Computed values

At the rigid-ion Morse (force field) level, ferroelectric orthorhombic zirconia shows an atomic volume of 11.4 A^3/atom. In experiments on ZrO2 (Pca21), the volume is 11.28 Å³/atom (diffraction).
According to rev-vdW-DF2, Cd1 O1 Sr1 Te1 (Cmcm) has an atomic volume of 24.3 A^3/atom.
At the revTPSS level, Ni3 Pt1 (Cmmm) (remark: doubtful: it includes the strain energy of another functional's geometry) shows an enthalpy of formation of -0.03 eV/atom.
According to PBEsol, Ba4 Hf1 O6 (R-3c) (remark: doubtful: it includes the strain energy of another functional's geometry) has an enthalpy of formation of -3.11 eV/atom.
At the PBE level, In1 N4 Y3 (C2/c) shows an energy per atom referenced to the C2/m-ordered phase with 42% unlike pairs of -0.648 meV per atom.
At the r2SCAN level, Ga2InN3 (P-3m1) shows a B_0 of 219 GPa.
According to rev-vdW-DF2, ordered W0.25Mo0.75Te2 (Imm2) (under uniaxial strain of +1.2% in the [010] direction) has a lattice constant a of 3.532 Å, a b-axis length of 28.47 Å, a lattice parameter c of 6.118 Å, a crystallographic density D_x of 8.056 g/cm^3, a mean nearest-neighbour (NN) spacing of 2.733 Å and a shortest W–neighbor distance in the first coordination shell of 2.734 Å.
According to PBEsol, ordered Ge0.75Si0.25 (P3m1) has a lattice constant a of 3.954 Å, a lattice parameter c of 12.97 Å, a crystallographic density D_x of 4.653 g/cm^3 and a mean nearest-neighbour (NN) spacing of 2.411 Å.
At the PBE level, Ag1 Al1 S1 Se1 (R3m) (ε_biax = +3% in the (0001) plane, all other strains zero) shows a strain energy E_s of 14.43 meV per atom and a mean in-plane normal stress in the tension-positive convention of 3.133 GPa.
According to PET-OMat-S (machine-learned potential), Ag6 In1 Sn1 (P4/mmm) ((100) in-plane biaxial strain of +1%) has an atomic volume of 19.3 A^3/atom.
According to MACE-MPA-0 (machine-learned potential), H6 In1 O6 Y1 (P-6) has an enthalpy of formation of -1.68 eV/atom.
At the PBE level, δ-titanium hydride (remark: doubtful: the average over energy may be far from the value at the Fermi level itself, and can even change the other way) shows a mean density of states in a window of roughly ±0.2 eV centred on E_F of 0.582 states/eV per atom.
According to HSE06@PBE, rocksalt zinc oxide has a calculated VBM–CBM gap of 2.70 eV. Experimentally, ZnO (phase not stated) has a band gap of 3.35 eV (bulk literature value).
According to r2SCAN, ZrRu3C (Pm-3m) (at 2 GPa) has a mean density of states in a window of roughly ±0.2 eV centred on E_F of 0.284 states/eV per atom.
According to BLYP, MnCo3 (Pm-3m) (on the lattice of MnZn3) has a lowest ω_opt(Γ) (< 0 if imaginary) of 13.65 1/cm.
According to PBE, Pb7 S4 Se3 (R3m) has an atomic volume of 28.8 A^3/atom.
At the PBE level, LiMn2S4 (Fd-3m) shows an enthalpy of formation of -0.75 eV/atom.
At the PBEsol level, B2 cobalt aluminide (Pm-3m) shows a crystallographic density D_x of 6.340 g/cm^3, a mean nearest-neighbour (NN) spacing of 2.445 Å, a lattice constant a of 2.823 Å and a ⟨d_NN⟩ (Al site, 8-fold coordination) of 2.445 Å. In experiments on it, the density is 6.14 g/cm³ (B2, from lattice parameters) and a = 2.88 Å (β, B2, CsCl type, phase in Co-Al-W alloys).
At the MACE-MPA-0 (machine-learned potential) level, C3 Ge2 Hf1 Si4 (I-4m2) shows a B_0 of 109 GPa.
At the WC level, L12 Cu3Al (Pm-3m) shows a calculated VBM–CBM gap of 0.00 eV.
At the RPBE level, sodium iodide (Fm-3m) shows an atomic volume of 37.5 A^3/atom. When NaI (Fm-3m) is measured, the volume is 33.90 Å³/atom (diffraction).
According to PBE, Br4 P4 V5 (Cm) ((001) in-plane biaxial strain of -1%) has a longest P–X distance (X = first-shell neighbor) of 2.621 Å and a lattice strain perpendicular to the (001) planes of 0.482 %.
At the r2SCAN level, gallium antimonide shows an atomic volume of 28.9 A^3/atom.
At the PBEsol level, Hf1 Ni3 Zr2 (Amm2) ([100] axis strained by +3.6%, remaining dimensions unchanged) shows a mean density of states in a window of roughly ±0.4 eV centred on E_F of 0.814 states/eV per atom.
At the PBEsol level, Pb2Zn2Se3Te (Pm) shows a crystallographic density D_x of 6.775 g/cm^3, a mean nearest-neighbour (NN) spacing of 2.571 Å, a lattice constant a of 7.201 Å, a b-axis length of 4.164 Å, a lattice parameter c of 7.809 Å and a conventional unit cell angle β of 107.8 °.
According to PBEsol, Ca2 Fe1 O6 Ta1 (P4/mmm) has a mean density of states in a window of roughly ±0.2 eV centred on E_F of 0.274 states/eV per atom, a spin polarisation of the electronic states near the Fermi level of -44.10 % and a largest single-site spin moment (m_max) of 3.039 μB.
At the PBE+D3(BJ) level, lead metagermanate (R32) (remark: doubtful: it includes the strain energy of another functional's geometry) shows an enthalpy of formation of -1.24 eV/atom.
At the HSEsol level, BaZrS3 (P63/mmc) shows a calculated VBM–CBM gap of 0.63 eV. When BaZrS3 (orthorhombic perovskite, Pnma) is measured, the band gap is 1.96 eV (single crystal, 80 K, photoluminescence).
According to PBE+D3(BJ), Bi1 Se4 Ta1 (P-6m2) has a crystallographic density D_x of 8.086 g/cm^3, a mean nearest-neighbour (NN) spacing of 2.755 Å, a lattice constant a of 3.556 Å, a lattice parameter c of 13.24 Å and a ⟨d_NN⟩ (Se site, 3-fold coordination) of 2.755 Å.
At the MACE-MPA-0 (machine-learned potential) level, ordered Sn0.25Si0.75O2 (P1) shows a lowest ω_opt(Γ) (< 0 if imaginary) of 62.49 1/cm.
According to r2SCAN+rVV10, Al1 Ga1 N1 P1 (R3m) has an enthalpy of formation of -0.53 eV/atom.
According to LDA, Ga1 In3 S1 Se3 (P3m1) has a calculated direct band gap of 0.252 eV.